DFT results

With binary-encounter-Bethe (BEB) theory on Hartree-Fock orbitals with an ωB97M-V threshold, we obtain for gaseous Sn(tBu)(NMe2) (name: (tert-butyl)(dimethylamido)tin) (remark: not checked against measurements) an electron-impact total ionization cross section (TICS) at 50 eV of 21.9 Å², an electron-impact total ionization cross section (TICS) at 70 eV of 22.9 Å², an electron-impact total ionization cross section (TICS) at 100 eV of 22.0 Å², an electron-impact total ionization cross section (TICS) at 200 eV of 17.1 Å², an electron-impact total ionization cross section (TICS) at 500 eV of 9.85 Å² and an electron-impact total ionization cross section (TICS) at 1000 eV of 5.93 Å².
Calculations on the reaction GaCl3(g) → GaCl2* + Cl* (dissociative adsorption; GaCl2 goes to the Ge atom and Cl to the Si atom) at the two atoms of one dimer (bare Si and bare Ge) on otherwise H-covered Si(001)-2×1 (2.36 nm² cell) with r2SCAN+rVV10 (remark: not checked against measurements) yield a reaction energy relative to the separated reactants of -2.63 eV.
With r2SCAN-D4/SMD//B3LYP-D4, we obtain for the aqueous cleavage of the Si-N bond of Si(NH2)3-NHSiH3 (a cluster model of silicon nitride) by F⁻ with NH4⁺ (3 further explicit waters, etchant at 1 mol/L, its parts already together, associative path) (remark: this method missed its lab check; in ωB97M-V/SMD it lies below a neighboring minimum, so is no barrier from that side) a ΔG(TS3, Si–N cleavage) vs. separated reactants at 25 °C of 21.1 kJ/mol.
With LDA on r2SCAN+rVV10 geometries, we obtain for a substrate-free ZrO2 film 3 cation layers thick, cut parallel to the (211) plane of the antipolar Pbca crystal (indexing cell: 10.1 × 5.3 × 5.1 Å, adsorbates: none) (remark: not checked against measurements) a surface energy (mean of both faces) of 1.44 J m⁻², an excess energy over the monoclinic bulk crystal (space group P21/c) of 706.8 meV per cation, a ΔE_bulk of the parent phase relative to the m-phase (P21/c) of 26.4 meV per cation and an unsigned vacuum potential jump ΔV_vac between opposite faces of 0.00 eV.
Calculations on gaseous [CuI]2 (name: copper monoiodide dimer) with binary-encounter-Bethe (BEB) theory on Hartree-Fock orbitals with an ωB97M-V threshold (remark: not checked against measurements; Hartree-Fock's electronic state may differ from DFT's) yield an ionization rate constant K_iz for Maxwellian electrons at T_e = 2 eV of 8.1e-16 m³/s, an ionization rate constant K_iz for Maxwellian electrons at T_e = 3 eV of 5.4e-15 m³/s, an ionization rate constant K_iz for Maxwellian electrons at T_e = 5 eV of 2.9e-14 m³/s and an ionization rate constant K_iz for Maxwellian electrons at T_e = 10 eV of 1.3e-13 m³/s.
Calculations on a C atom (bonded to 3 H and Al, and to Ru of the surface; one of 2 alike) of intact adsorbed AlHMe2 on bare Ru(0001) (coverage 0.99 per nm²) with RPBE ΔSCF on r2SCAN+rVV10 geometries (remark: not checked against measurements; at best metastable, as a reacted form is lower) yield a core-level C 1s binding-energy shift (relative to C bonded to 3 H and Al in gaseous AlHMe2, after adding the adsorbate-free surface's work function) of -1.39 eV.
Calculations on the (210) surface plane of NiAl (nickel monoaluminide) (Pm-3m) (miscut from (110), not reconstructed, second most favorable edge in PBEsol at the middle of the chemical potential range, most undercoordinated atom Ni with 8 neighbors, 0.5 Al atoms per period short of the bulk-plus-terrace count) with LDA on rescaled PBEsol geometries (remark: not checked against measurements) yield a work function of 4.86 eV. Experiment gives NiAl (Pm-3m) a work function of 4.8 eV (single crystal, (110) face).
Calculations on the band of the antisymmetric Si-O stretch of O bonded to two Si (one mode per cell) at the reacting site after the step O-H* + SiMe3(OEt) → O-SiMe3* + EtOH on a-SiO2 surface at a coverage of 4.1 OH/nm² (simulation cell of 1.5 nm²) with r2SCAN+rVV10 (remark: one small patch, and a learned potential made the glass; the product may have lower forms) yield an average length of the stretching bonds of 1.632 angstrom and an interatomic force constant along the bond axis, from the Cartesian Hessian of 24.3 eV/Å².
With r2SCAN+rVV10//rev-vdW-DF2, we obtain for Al(CH3)3(ads) → Al(CH3)2(ads) + CH3(ads) on Mo(321) (remark: this method puts whole depositions too far uphill) a reaction energy relative to isolated adsorbed species, without coadsorbate interactions of -0.79 eV.
Calculations on gaseous In(O2CH)2 (name: bis(formato)indium) with binary-encounter-Bethe (BEB) theory on Hartree-Fock orbitals with an ωB97M-V threshold (remark: not checked against measurements) yield an electron-impact total ionization cross section (TICS) at 10 eV of 0.134 Å², an electron-impact total ionization cross section (TICS) at 12 eV of 0.330 Å², an electron-impact total ionization cross section (TICS) at 15 eV of 0.997 Å², an electron-impact total ionization cross section (TICS) at 20 eV of 2.84 Å², an electron-impact total ionization cross section (TICS) at 30 eV of 6.36 Å² and an electron-impact total ionization cross section (TICS) at 50 eV of 10.2 Å².
With PBE0-D3(BJ)//ωB97X-D3(BJ), we obtain for the gas-phase dissociative electron attachment e⁻ + nBuSH → CH3CH2CH2CH2S⁻ + H (parent molecule: 1-butanethiol) (remark: not checked against measurements) a thermochemical reaction threshold ΔE(0 K) of 1.73 eV.
Calculations on interstitial Ir at the dislocation whose line lies at 60° to its 1/2⟨110⟩ Burgers vector in Ir (iridium) (Fm-3m) (dislocation with b = 1/2⟨110⟩ lying along ⟨110⟩ in the (111) slip plane, defect–image distance 8.1 Å along the line) with PBEsol (remark: the same calculation in r2SCAN missed its lab check in other metals; may not be converged with the cell's size) yield a defect–dislocation interaction energy, with attraction counted as positive of 7.60 eV.
With r2SCAN+rVV10, we obtain for the reaction Si-Si + HF → Si-F + H-Si of one molecule with one Si-Si bond in amorphous SiO_x (x = 1.75) in a supercell of composition Si40O70 (attack at Si bearing 3 O and 1 Si, leaving Si bearing 3 O and 1 Si at 100°, 109° and 120° to the reacting bond, one 2.29 Å bond chosen for low transition-state energy) (remark: not checked against measurements; the glass is a bond-switching model) an insertion energy of the intact molecule from the gas phase to a site beside the bond in the empty glass of 0.08 eV.
Calculations on the reaction O-H* + O-Si(SiCl3)Cl2* → (O)2Si(SiCl3)Cl* + HCl (later ligand exchange; following O-H* + Si2Cl6 → O-Si(SiCl3)Cl2* + HCl; the grafted Si is bonded to one O of the surface; SiCl3 = trichlorosilyl) on Si(100) (2×1) dimer surface, one OH and one H per dimer, OH on the same-side atom of successive dimers (surface supercell of 1.18 nm²) with RPBE//r2SCAN+rVV10 (remark: not checked against measurements; may be largely strain) yield an overall reaction energy, products separated of 0.35 eV and a reaction energy to the adsorbed products, before desorption of 1.19 eV.
With r2SCAN ΔSCF on r2SCAN+rVV10 geometries, we obtain for a Hf atom (in C9H17HfN2O3; bonded to 2 N and 5 C, and to 2 O of the surface) of the adsorbed product of the step O-Hf(C5H5)(NMe2)2* + O3 → O-Hf(C5H5)(NMe2)(NMeCH2-OOOH)* (earlier: HfCp(NMe2)3 binds at O-H and loses NMe2 as HNMe2) on hydroxyl-covered monoclinic HfO2(-111) with OH densities of 2.3 nm⁻² (terminal) and 2.3 nm⁻² (bridging) (θ = 0.76 nm⁻²) (remark: its lab check passed, but had no case like this; the product may have lower forms; less sure for a transition metal in a compound) a ΔE_B(Hf 4f7/2) relative to the substrate line of -0.12 eV, a Hf 4f7/2 BE shift from the substrate line (initial-state part only) of 0.07 eV and a relaxation contribution to the Hf 4f7/2 chemical shift with respect to the substrate peak of -0.19 eV.
Calculations on the reaction AlH(CH3)2Cl* + Ti(CH3)Cl2* → Al(CH3)2Cl* + TiH(CH3)Cl2* on Al-terminated γ-TiAl(110) with harmonic transition-state theory on RPBE//rev-vdW-DF2 (remark: the saddle is only one stage's, and another may be higher; the barrier may be far too high, as the path may not begin at the reactant's lowest pose; the path may not begin at the reactant's pose; DFT didn't follow the whole path) yield a log10 of the reverse rate coefficient in s⁻¹ per surface site at 300 °C, for unit coverages of the reacting species of 1.9.
With HSE06, we obtain for m-phase ZrO2 (space group P21/c) with 12.5% Ge on the cation sublattice in a clustered, adjacent-site configuration (σ = 0, Zr28Ge4O64 supercell) (remark: not checked against measurements) a pseudocubic lattice parameter, shortest axis of 5.073 angstrom, an intermediate pseudocubic lattice parameter of 5.111 angstrom and a longest pseudocubic lattice constant of 5.366 angstrom.
With PBE0-D3(BJ), we obtain for the gas-phase reaction Nb(NtBu)(OtBu)3 → Nb(NtBu)(OtBu)2 + OtBu (remark: not checked against measurements) a bond dissociation enthalpy (BDE) at 298 K of 444.3 kJ/mol and a ΔS(298 K, 1 bar) for the reaction of 225 J/(mol K).
With LAK on r2SCAN geometries, we obtain for an O atom (bonded to 1 In, 1 Ga and 1 Zn; 3.40 Å from the defect) at an O vacancy (charge 0; the missing O was bonded to 1 In, 1 Ga and 2 Zn; nearest metals In at 1.7 Å, Zn at 1.9 Å, Zn at 2.1 Å, Ga at 2.6 Å and In at 3.3 Å) in am-InGaZnO4 (remark: such values missed their lab check; a learned potential made the glass; the sign means little, as η is near 1) a NQCC C_Q for ¹⁷O of 3.54 MHz.
Calculations on the aqueous cleavage of the Si-Si bond of Si(SiH3)(CH3)(OH)-SiH3 (a cluster model of silicon with carbon) by OH⁻ (microsolvated by 3 extra waters, 1 mol/L etchant, associative route) with LC-ωPBE-D3(BJ)/SMD//B3LYP-D4 (remark: this method missed its lab check; B3LYP-D4 and ωB97M-V disagree, so the saddle may be misplaced) yield a ΔG‡(25 °C, largest rise from reactants or any earlier minimum) of 70.6 kJ/mol and a log10(k_Eyring/s⁻¹) per bond at 25 °C with 1 mol/L etchant of 0.4.
With PBE0-D3(BJ)//ωB97X-D3(BJ), we obtain for the gas-phase dissociative electron attachment e⁻ + NbCl4(NHMe) → NbCl4 + NHMe⁻ (remark: not checked against measurements) a thermochemical reaction threshold ΔE(0 K) of 2.26 eV.
Calculations on the aqueous reaction HF + Si(OH)2(OSiH3)(CH2CH2CH2NH2) → SiF(OH)2(CH2CH2CH2NH2) + SiH3(OH) (undissociated molecules at 1 mol/L in pure water, no explicit solvent) with PBE0-D3(BJ)/SMD//B3LYP-D4 (remark: checked against only a few measurements; the continuum hydrates HF too weakly) yield a ΔG of reaction (25 °C) of -24.4 kJ/mol.
With ωB97M-V//ωB97X-D3(BJ), we obtain for the gas-phase dissociation c-C4F8O⁺ → C4F7O (SMILES F[C]1OC(F)(F)C(F)(F)C1(F)F) + F⁺ (parent molecule: octafluorotetrahydrofuran) (remark: not checked against measurements) a dissociation energy (T = 0 K) of 10.86 eV.
Calculations on Ti2GaN (P63/mmc) with r²SCAN yield a cell parameter a of 2.997 angstrom and a c of 13.256 angstrom. As measured, it has a = 3 Å.